DFT results

With GW (G0W0 from PBEsol), we obtain for AlF₃ [Pm3̄m] a calculated minimum direct band gap of 13.16 eV. Experiment gives AlF3 (R-3c) a band gap of 11.0 eV (approximate value).
With DFT-r2SCAN, we obtain for PbAl₂HfO₆ [R32] a hole effective mass (harmonic mean over directions) of 1.327 mₑ.
Calculations on ScGaN₂ [R3̄m] with optB88-vdW yield a volume of 10.7 Å³ per atom.
With DFT-PBEsol, we obtain for CuSn [P6₃/mmc] (lattice fixed to that of AuSn) a N(E) within ~0.2 eV of EF of 0.414 states/eV per atom and a ⟨vF⟩ of 10.15 10⁵ m/s.
With DFT (LDA), we obtain for Hg2SeTe [P3m1] (remark: doubtful) an elastic modulus C44 of 11.86 GPa, a Hill-averaged Poisson ratio of 0.381, a longitudinal acoustic velocity (polycrystalline average) of 2.888 km/s, a transverse sound velocity vt of the polycrystalline aggregate of 1.266 km/s and a Debye temperature (elastic) of 136.0 K.
Calculations on Nb₄VN₅ [I4/m] with SevenNet-l3i5 (machine-learned potential) yield an elastic modulus C44 of 46.48 GPa, a Hill-averaged Poisson ratio of 0.376, a longitudinal acoustic velocity (polycrystalline average) of 7.182 km/s, a transverse sound velocity vt of the polycrystalline aggregate of 3.199 km/s and a Debye temperature (elastic) of 489.6 K.
Calculations on AuCoSn2 [Pmma] with DFT-PBEsol yield a volume of 19.2 Å³ per atom.
With WC, we obtain for Ti [Fm-3m] a volume of 16.7 Å³ per atom. As measured, Ti (P63/mmc) has a volume of 17.64 Å³/atom (diffraction).
With PBE+SOC, we obtain for ZrTiSi₂ [P2₁/m] ((010) in-plane biaxial strain of +1%) a N(E) within ~0.2 eV of EF of 0.330 states/eV per atom.
With PBE+D3(BJ), we obtain for TaNbW2S8 [P1] (-2% biaxial strain in the (100) plane) (remark: doubtful: it relaxed to a cell whose proportions differ from the given one's by over 8%) a volume of 17.5 Å³ per atom.
With DFT-PBE, we obtain for HfNb3O8 [Pmmm] a N(E) within ~0.4 eV of EF of 0.477 states/eV per atom.
Calculations on In₂SeS [P6̄m2] with PBE+D3 yield an electron effective mass m* of 0.09 mₑ.
Calculations on Hf4SSe6Te [P3m1] (-3% uniaxial strain along [1-100]) with PBE+D3(BJ) yield a mean transverse strain ε_trans of 0.564 %.
With SevenNet-0 (machine-learned potential), we obtain for In₂GaAlSb₄ [P3m1] a volume of 33.3 Å³ per atom.
Calculations on HfPtS₄ [P2/m] ((100) in-plane biaxial strain of -3.6%) with PBE+D3(BJ) yield a maximum first-shell S–neighbour separation r_max of 2.509 angstrom and an ε⊥ (normal to the (100) plane) of 2.964 %.
With PBEsol+SOC, we obtain for MoAl₃ [P4/mmm] a N(E) within ~0.2 eV of EF of 0.552 states/eV per atom and a ⟨vF⟩ of 5.494 10⁵ m/s.